Calculated properties

compound & space group & system & functional & result & measured \\
\hline
CsKPt2O4 & Pm & Ba dopant on a Cs site, 1 in 4 & r2SCAN & lattice constant a 4.961 Å; lattice constant b 6.057 Å; lattice constant c 6.319 Å; mean distance from the doped site to its 9 nearest neighbours 2.910 Å; change in volume per atom -4.007 % & - \\
KO2Cl & Cmcm & Br dopant on a Cl site, 1 in 8 & HSE06 & lattice constant a 6.188 Å; lattice constant b 6.527 Å; lattice constant c 7.491 Å; mean distance from the doped site to its 2 nearest neighbours 1.715 Å; change in volume per atom 0.553 % & - \\
TiRuRhIn & F-43m & - & r2SCAN & lattice constant a 6.264 Å & - \\
TiSi2-type RuAl2 & - & Na dopant on an Al site, 6.25% Na & r2SCAN & lattice constant a 4.706 Å; lattice constant b 7.977 Å; lattice constant c 8.922 Å; mean distance from the doped site to its 10 nearest neighbours 2.719 Å; change in volume per atom 1.535 % & - \\
Nb2Pd & I4/mcm & - & r2SCAN & lattice constant a 6.372 Å; lattice constant c 5.152 Å; density 9.279 g/cm³; mean distance to the nearest neighbour 2.664 Å; shortest distance between two atoms 2.576 Å & - \\
Ca2ZnGa7 & P-4m2 & - & r2SCAN & lattice constant a 4.250 Å; lattice constant c 10.78 Å & - \\
SrCu4Sn2 & I4/mcm & - & PBEsol & lattice constant a 8.070 Å; lattice constant c 7.761 Å & a = 8.176, c = 7.799 Å (single crystal, diffraction) \\
TiCu3Zn4 & P4/mmm & - & r2SCAN & lattice constant a 3.928 Å; lattice constant c 6.854 Å & - \\
CsBrF6 & R-3m & Te dopant on a Br site, 1 in 4 & r2SCAN & lattice constant a 5.748 Å; lattice constant c 15.66 Å; mean distance from the doped site to its 6 nearest neighbours 1.957 Å; change in volume per atom 1.349 % & - \\
Sc3Co2Si3 & Cmcm & - & r2SCAN & lattice constant a 3.910 Å; lattice constant b 9.901 Å; lattice constant c 12.77 Å & - \\
Li2FeAlO4 & Pmn2_1 & N dopant on an O site (site 2 of 3), 1 in 16 & PBEsol & lattice constant a 6.198 Å; lattice constant b 5.532 Å; lattice constant c 4.876 Å; mean distance from the doped site to its 4 nearest neighbours 1.920 Å; change in volume per atom -0.245 % & - \\
Zr6RuBi2 & P31m & Ta dopant on a Zr site (13-fold site), 1 in 18 & r2SCAN & lattice constant a 7.967 Å; lattice constant c 3.655 Å; mean distance from the doped site to its 13 nearest neighbours 3.254 Å; change in volume per atom -1.024 % & - \\